Calculated properties

Calculations on HfMoTi2O8 (Cmmm) with PBE (remark: doubtful: it includes the strain energy of another functional's geometry) yield an energy of formation of -2.87 eV/atom. Calculations on Ba1 Mg2 Sb2 (P-3m1, #164) with PBE yield a volume of 33.1 Å³/atom. In experiments on it, the volume is 31.92 Å³/atom (diffraction). Calculations on Ge4 Se1 Sn1 Te4 (Cm, #8) with revTPSS yield an energy of formation of -0.17 eV/atom. With LAK, we obtain for TaHf3N4 (R-3m) (at 1.5 GPa) a theoretical band gap of 0.00 eV. Calculations on a two-dimensional structure of H2 Mn1 O2 (+1% in-plane biaxial strain) with HSE06 yield an electron affinity of 1.40 eV. With PBE, we obtain for B1 Cr1 V2 (Pnma, #62) a lattice constant a of 5.313 Å, a lattice constant b of 7.049 Å and a lattice constant c of 4.692 Å. Calculations on CrTiCO (Cm) with PW91 yield a volume of 9.7 Å³/atom. Calculations on Al1 Ga1 In2 O6 (R3, #146) ((0001)-plane biaxial strain: -3%, cell clamped out of plane) with PBE yield a theoretical smallest direct gap of 2.364 eV. With PBEsol, we obtain for SiO2 (P6422) a theoretical band gap of 5.54 eV. Experiment gives SiO2 (phase not stated) a band gap of 8.8 eV. With SevenNet-l3i5 (machine-learned potential), we obtain for Cr2 Li3 Zn3 (P4mm, #99) (remark: doubtful: it relaxed to a cell whose proportions differ from the given one's by over 8%) a volume of 15.2 Å³/atom. Calculations on tetragonal SrTiO3 (I4/mcm, #140) ((001) plane strained biaxially by -3%) with PBE yield a volume of 11.8 Å³/atom. Experimentally, unstrained SrTiO3 (I4/mcm) has a volume of 11.84 Å³/atom (diffraction). Calculations on TaSiC2 (P3m1) (P3m1 order with 25% unlike pairs) with PBEsol yield a density of states within about 0.4 eV of the Fermi level of 0.241 states/eV per atom and an energy relative to the P63mc order of -87.85 meV/atom. Calculations on TiSiC2 (P3m1) with PBEsol yield a lowest optical phonon at the zone centre (negative if imaginary) of 91.56 cm⁻¹, a mean electronic relative permittivity of 12.87 and a long-wavelength refractive index (mean over directions) of 3.587. Calculations on T′-phase La2CuO4 with PBEsol (remark: doubtful) yield a density of states within about 0.2 eV of the Fermi level of 0.132 states/eV per atom. With rVV10, we obtain for S2 Sn1 Te2 Zr1 (P-6m2, #187) a density of states within about 0.2 eV of the Fermi level of 0.363 states/eV per atom. With PW91, we obtain for kieserite-type MgH2SeO5 (C2/c) (remark: doubtful: it includes the strain energy of another functional's geometry) an energy of formation of -1.32 eV/atom. When MgH2SeO5 (phase not stated) is measured, the formation enthalpy is -1294.4 kJ/mol (298 K). With rSCAN, we obtain for As3 Ta2 (C2/m, #12) a volume of 19.2 Å³/atom. Calculations on TiGe (F-43m) (on the lattice of SnGe) with PBE (remark: without LO-TO splitting) yield a top optical phonon of 183 cm-1. Calculations on Fe1 K1 Te2 (C2/c, #15) with PBE yield a largest spin moment on one atom of 2.888 μB. Calculations on Ge1 Pt4 Si3 (Pm, #6) (-1.5% [010] uniaxial strain, lateral dimensions fixed) with PBEsol yield a mean distance to the nearest neighbour of 2.429 Å, a shortest distance from Ge to its first shell of neighbours of 2.497 Å and a longest distance from Ge to its first shell of neighbours of 2.880 Å. Calculations on Fe1 Mn1 Sb1 (P-62m, #189) with PET-OMat-S (machine-learned potential) yield a bulk modulus of 99 GPa. Calculations on Fe1 La1 O3 (R-3c, #167) (ferromagnetic) with PBEsol yield a volume of 11.2 Å³/atom. When Fe1 La1 O3 (Pnma) is measured, the volume is 12.10 Å³/atom (50 K, diffraction). With r2SCAN, we obtain for Co4 Mn1 Ni3 (P-4m2, #115) ((100) plane strained biaxially by +1.6%) a net moment of 1.59 μB/atom. Calculations on Ga2SeS (P3m1) with PBE+D3(BJ) yield a shear modulus (Hill average) of 20.47 GPa, a Young's modulus (Hill average) of 50.84 GPa, an elastic constant C11 of 100.5 GPa, an elastic constant C12 of 27.66 GPa and an elastic constant C13 of 11.48 GPa.